HSE06 predicts that rubidium scandium double tungstate (RbScW$_{2}$O$_{8}$) (P$\bar{3}$m1, #164) has a theoretical E$_{g}$^dir of 5.89 eV and a crystallographic density D$_{x}$ of 4.53 g/cc.
HSE06 predicts that tantalum oxyphosphate (TaO(PO$_{4}$)) (Imm2, #44) has a theoretical E$_{g}$^dir of 5.38 eV and a crystallographic density D$_{x}$ of 5.88 g/cc.
HSE06 predicts that ZnBe$_{4}$SeS$_{4}$ (Imm2, #44) has a theoretical E$_{g}$^dir of 2.94 eV, a crystallographic density D$_{x}$ of 3.24 g/cc and an energy relative to the most stable decomposition products of 59 meV atom⁻¹.
HSE06 predicts that Os2SnGe2 (Pbcn) has a theoretical E$_{g}$^dir of 0.60 eV and a theoretical energy gap including spin-orbit interaction of 0.55 eV.
HSE06 gives CuAl$_{2}$AsSe$_{2}$ (I$\bar{4}$m2, #119) a theoretical E$_{g}$^dir of 1.83 eV, a crystallographic density D$_{x}$ of 4.35 g/cc and an energy relative to the most stable decomposition products of 14 meV atom⁻¹.
HSE06 predicts that CsTl$_{2}$BiF$_{6}$ (Pmmm, #47) has a theoretical E$_{g}$^dir of 4.20 eV, a crystallographic density D$_{x}$ of 6.93 g/cc and an energy relative to the most stable decomposition products of 58 meV atom⁻¹.
HSE06 gives K$_{5}$Ti$_{3}$O$_{6}$F$_{5}$ (P2$_{1}$, #4) a theoretical E$_{g}$^dir of 2.80 eV.
Experimentally, Tl3VS4 (I-43m) has an optical gap of 1.8 eV (optical transmittance edge). r2SCAN+rVV10 predicts that thallium vanadium sulfide (Tl$_{3}$VS$_{4}$) (I$\bar{4}$3m, #217) has a theoretical E$_{g}$^dir of 2.11 eV.
HSE06 gives Li$_{2}$Zn$_{3}$Mo$_{4}$N$_{8}$ (P$\bar{3}$m1, #164) a theoretical E$_{g}$^dir of 2.31 eV.
r2SCANh gives NaZn$_{4}$N$_{3}$ (R$\bar{3}$m, #166) a theoretical E$_{g}$^dir of 0.52 eV and a crystallographic density D$_{x}$ of 5.64 g/cc.
HSE06 predicts that PbReO$_{4}$Cl (Cm, #8) has a theoretical E$_{g}$^dir of 3.84 eV.
r2SCAN+U predicts that MgNiF6 (R-3) has a theoretical E$_{g}$^dir of 2.48 eV.
HSE06 predicts that Pb2Bi2Se5 (P-3m1) has a theoretical E$_{g}$^dir of 0.92 eV.
HSE06 predicts that LuCuS2 (Pnma) has a theoretical E$_{g}$^dir of 2.77 eV.
HSE06 gives HgBO$_{2}$ (C2, #5) a theoretical E$_{g}$^dir of 4.50 eV.
HSE06 gives CsBaAs (F$\bar{4}$3m, #216) a theoretical E$_{g}$^dir of 1.63 eV.
optB86b-vdW gives PbGe$_{2}$Br$_{3}$Cl$_{3}$ (P1, #1) a theoretical E$_{g}$^dir of 2.51 eV.
HSE06 predicts that ordered TlBr$_{0.75}$Cl$_{0.25}$ (P4/mmm, #123) has a theoretical E$_{g}$^dir of 2.49 eV.
HSE06 gives CaNdAlO$_{4}$ (I4mm, #107) (remark: 4f levels left out) a theoretical E$_{g}$^dir of 5.18 eV.
r2SCAN predicts that ordered Sr$_{0.5}$Ca$_{0.5}$TeO$_{3}$ (P2$_{1}$/c, #14) has a theoretical E$_{g}$^dir of 3.97 eV.
HSE06 predicts that LuAlF$_{6}$ (R$\bar{3}$, #148) has a theoretical E$_{g}$^dir of 10.14 eV.
HSE06 predicts that LaOBr2 (C2/m) has a theoretical E$_{g}$^dir of 3.19 eV.
HSE06+D3 predicts that PdIBr (Pmn2$_{1}$, #31) has a theoretical E$_{g}$^dir of 2.09 eV, a crystallographic density D$_{x}$ of 5.86 g/cc and an energy relative to the most stable decomposition products of 30 meV atom⁻¹.
HSE06 predicts that Ga$_{3}$AsS$_{3}$ (Pmn2$_{1}$, #31) has a theoretical E$_{g}$^dir of 2.00 eV.
In experiments on PbSnO3 (Fd-3m), the band gap is 2.8 eV (powder, UV-vis diffuse reflectance). HSE06 predicts that PbSnO3 (R3c) has a theoretical E$_{g}$^dir of 3.62 eV.
r2SCAN+rVV10 gives CsGeI2Br (Pc) a theoretical E$_{g}$^dir of 0.89 eV.
HSE06 gives CsScTe$_{3}$ (P2$_{1}$/c, #14) a theoretical E$_{g}$^dir of 1.71 eV.
HSE06 predicts that KNaTi$_{2}$O$_{5}$ (Cm, #8) has a theoretical E$_{g}$^dir of 5.11 eV.
As measured, Tl3TaS4 (I-43m) has a band gap of 2.7 eV (optical absorption edge). HSE06 gives Tl3TaS4 (I-43m) a theoretical E$_{g}$^dir of 3.37 eV.
HSE06 predicts that MgHCl (P4/nmm, #129) has a theoretical E$_{g}$^dir of 3.57 eV.
HSE06 gives TlLuSe2 (R-3m) a theoretical E$_{g}$^dir of 2.51 eV.
HSE06 predicts that Tl$_{2}$InI$_{3}$ (Cmmm, #65) has a theoretical E$_{g}$^dir of 1.61 eV.